Simulation summary

Calculations on Ti2WZn in Fm-3m with LDA yield a formation enthalpy of -0.11 eV per atom. Calculations on RbCdYBr5Cl in P1 (-1% uniaxial strain along [001]) with PBEsol yield a cell volume per atom of 35.9 A^3/atom. In experiments on unstrained SnS2 (P-3m1), the highest zone-centre phonon is 339 cm⁻¹ (single crystal, room-temperature far-infrared reflectivity). With PBEsol, we obtain for SnS2 in Pnnm (on the lattice of PbS2) (remark: without LO-TO splitting) a highest optical phonon frequency at Γ of 454 cm⁻¹. With HSE06, we obtain for HgIn2Se2Te2 in C2 a calculated smallest valence-to-conduction band gap at the same k-point of 1.210 eV. Calculations on K2CdCl2Br2 in I4/mmm with HSE06 yield a conduction-band effective mass of 0.44 m_e. Calculations on Pt2CuAl in P4/mmm with optPBE-vdW yield a cell volume per atom of 14.3 A^3/atom. Experimentally, Bi2Se3 (Pnma) has a volume of 28.11 Å³/atom (diffraction). Calculations on orthorhombic Bi2Se3 in Pnma with r2SCAN+D3(BJ) yield a cell volume per atom of 28.4 A^3/atom. With N12, we obtain for Ba2CN2Cl2 in C2/m a cell volume per atom of 24.4 A^3/atom. Experimentally, unstrained SiC (cubic, F-43m) has a refractive index of 2.65 (at 589 nm). With HSE06+BSE, we obtain for 3C-SiC in F-43m (+1.5% shear strain between [110] and [001]) a refractive index n at 589 nm with electron-hole interaction of 2.742. In the lab, unstrained LiCu3TiTe4 (P-43m) shows a = 5.983 Å (single crystal, 293 K, single-crystal X-ray diffraction). With r²SCAN, we obtain for LiCu3TiTe4 in P-43m (+3% biaxial strain in the (111) plane) a lattice parameter a of 6.155 Å, a density of 5.394 g/cc, an average distance from each atom to its closest neighbor of 2.622 Å, a minimum first-shell coordination distance d_min of Cu of 2.618 Å, a maximum first-shell bond length around copper of 2.675 Å and an εzz (z normal to the (111) plane) of -2.732 %. With HSE06, we obtain for ZrSiN2O in Cc a calculated band gap Eg of 4.69 eV. With HSE06, we obtain for Ti3RhZn2 in P4mm a density of states within about 0.2 eV of the Fermi energy of 0.419 states/eV per atom. Calculations on Ti2Au3 in C2/m with LDA yield a net spin moment of 0.15 μ_B/atom. As measured, BaTiO3 (P4mm) has a band gap of 3.3 eV (n-type). With GLLB-SC, we obtain for rhombohedral BTO a calculated band gap Eg of 4.36 eV. Measurements on YSeF (Pnma) find a volume of 21.28 Å³/atom (diffraction). Calculations on YSeF in P-6m2 with r2SCAN+rVV10+SOC yield a cell volume per atom of 18.1 A^3/atom. With PBEsol, we obtain for FrBr2 in C2/m a static dielectric constant κ of 9.5. With PET-MAD-S 1.6+D3(BJ) (machine-learned potential), we obtain for Hg7S2Se3Te2 in R3m a bulk modulus of 47 GPa. With optB88-vdW, we obtain for SrMg7O8 in P3m1 a formation enthalpy of -2.91 eV per atom. With PBEsol, we obtain for Mo2GaC in R3m an electrical resistivity at 300 K of 17.0 μΩ·cm. With r2SCAN-L, we obtain for Zn8SO7 in P3m1 (remark: doubtful: it includes the strain energy of another functional's geometry) a mixing enthalpy with respect to P63mc ZnO and P63mc ZnS of 42.08 meV atom⁻¹. With r²SCAN, we obtain for ZrNbRe2 in P4/mmm (+1.12% shear strain between [100] and [001]) (remark: without LO-TO splitting) a highest optical phonon frequency at Γ of 283 cm⁻¹. With HSE06, we obtain for PdPtH6 in R-3 a formation enthalpy of 0.06 eV per atom. With r²SCAN, we obtain for Ba2PdCu in Amm2 a bulk modulus of 24 GPa. With HSE06, we obtain for GdIr2Ga2 in I4/mmm a cell volume per atom of 17.9 A^3/atom. With r2SCAN+D3(BJ), we obtain for calcium trisulfide in Aea2 (remark: without LO-TO splitting) a highest optical phonon frequency at Γ of 498 cm⁻¹. Calculations on Sc2RuAg2 in I4/mmm with r²SCAN yield a density of states within about 0.2 eV of the Fermi energy of 0.445 states/eV per atom. With HSE06+D3(BJ), we obtain for Ti4SnGeAs2Te4 in I-42m a density of states within about 0.4 eV of the Fermi energy of 0.306 states/eV per atom. With r²SCAN, we obtain for ScAg5 in P4/mmm a density of states within about 0.2 eV of the Fermi energy of 0.404 states/eV per atom, a Drude ħω_p (rms average over x, y and z) of 5.610 eV, a Drude ħω_p (ab-plane component) of 5.320 eV, a c-axis Drude plasma frequency of 6.150 eV, a direction-averaged resistivity scaling figure of merit (ρ0λ) of 11.73 10⁻¹⁶ Ω m² and a (ρλ)_ab of 13.13 10⁻¹⁶ Ω m². With r²SCAN, we obtain for Cd2GeSe4 in I-42m (+2.4% biaxial strain in the (001) plane) a static dielectric constant κ of 9.8. With GAM, we obtain for A15 V3Sb (remark: without LO-TO splitting) a highest optical phonon frequency at Γ of 315 cm⁻¹. In the lab, Pb (Fm-3m) shows a transverse speed of sound of 0.7 km/s (isotropic) and a Debye temperature of 88 K (approximate value). With r²SCAN, we obtain for hexagonal close-packed lead (started as hcp) a polycrystalline shear wave velocity of 1.002 km/s and a Debye temperature from elastic constants of 107.3 K. Calculations on cubic spinel cadmium indate (+2.4% biaxial strain in the (111) plane) with HSE06 yield a calculated band gap Eg of 2.34 eV.